Task: estimate the SevenNet-0 (machine-learned potential) result for hexagonal Mo3Ru2Ni intermetallic in P-6m2.
Answer: volume 14.4 Å³ per atom

Task: estimate the PET-OMAD-S (machine-learned potential) result for rhombohedral Lu2Al2GaN5 (lutetium aluminum gallium nitride) in R-3m (-3.6% [1-100] uniaxial strain).
Answer: volume 10.1 Å³ per atom

Q: What does LDA give for Ag3Cu in I4/mmm?
A: The volume is 14.8 Å³ per atom.

Task: estimate the HSE06 result for MgMoN2 in P63/mmc (+2% uniaxial strain along [0001]).
Answer: volume 9.6 Å³ per atom
Experimentally, unstrained MgMoN2 (P63/mmc) has a volume of 9.68 Å³/atom (298 K, diffraction).

Q: What does GGA-PBEsol give for trigonal Cd2ZnF6 (cadmium zinc fluoride) in P-3m1?
A: The volume is 11.5 Å³ per atom.

Q: What does GGA-PBEsol give for LiBiTi2O6 in P4mm?
A: The volume is 12.5 Å³ per atom.

Task: estimate the PET-OMat-S (machine-learned potential) result for trigonal VTaNb intermetallic in P3m1.
Answer: volume 16.8 Å³ per atom

Task: estimate the OFR2 result for D022 TaNi3.
Answer: volume 11.9 Å³ per atom
As measured, it has a volume of 12.26 Å³/atom (diffraction).

Q: What does r2SCAN+rVV10 give for Co2PdPt5 in I4/mmm?
A: The volume is 14.3 Å³ per atom.

Q: What does LDA give for LiZnSb in F-43m?
A: The volume is 20.0 Å³ per atom.

Q: What does r²SCAN give for Ti3Cu4Sn2 in P-62m?
A: The volume is 15.9 Å³ per atom.

Task: estimate the vdW-DF2 result for orthorhombic Zr2PtPd intermetallic in Amm2.
Answer: volume 20.7 Å³ per atom

Q: What does PBEsol+D3(BJ) give for rhombohedral SrBi2O4 (strontium bismuth oxide) in R-3m?
A: The volume is 18.7 Å³ per atom.

Q: What does TPSS give for hexagonal YAgAs (yttrium silver arsenide) in P6_3/mmc?
A: The volume is 20.9 Å³ per atom.

Task: estimate the r²SCAN result for tetragonal AuIn3As2Te2 in P-4m2 (external pressure of 8 GPa).
Answer: volume 27.6 Å³ per atom

Q: What does r²SCAN give for cubic NiPdGaAl intermetallic in F-43m?
A: The volume is 13.1 Å³ per atom.

Task: estimate the PET-MAD-S 1.6+D3(BJ) (machine-learned potential) result for SiAsS in P-1 (+1.2% uniaxial strain along [100]).
Answer: volume 23.2 Å³ per atom

Task: estimate the PET-OMat-S (machine-learned potential) result for tetragonal CuIn4AlTe8 (copper indium aluminum telluride) in P-42m.
Answer: volume 35.3 Å³ per atom

Task: estimate the SOGGA result for LiSnAs in R-3m (-3% biaxial strain in the (10-10) plane).
Answer: volume 20.6 Å³ per atom

Task: estimate the r2SCAN+SOC result for monoclinic TaMoB2 (tantalum molybdenum boride) in C2.
Answer: volume 10.7 Å³ per atom

Q: What does r²SCAN give for orthorhombic Cu2GeS2Te in Imm2 (+1% [010] uniaxial strain)?
A: The volume is 21.0 Å³ per atom.

Q: What does GGA-PBEsol give for cubic Ta3Mo intermetallic in Fm-3m?
A: The volume is 16.9 Å³ per atom.

Q: What does optB88-vdW give for tetragonal HfZrAuZn intermetallic in P4mm?
A: The volume is 19.2 Å³ per atom.

Q: What does MACE-MPA-0 (machine-learned potential) give for AuCdGaTe3 in Cm?
A: The volume is 33.1 Å³ per atom.